With DFT-HSE06, we obtain for Ba2NbO6Y (space group Fm-3m, no. 225) a calculated band gap of 4.55 eV. Experimentally, it has a band gap of 3.8 eV (powder, diffuse reflectance).